Computed values

Measurements on Cu3NbS4 (P-43m) find a volume of 20.80 Å³/atom (294 K, diffraction). We ran r2SCAN+rVV10 on Cu3NbS4 (space group Fmm2, orthorhombic) and found that its V/N is 19.4 Å^3/atom.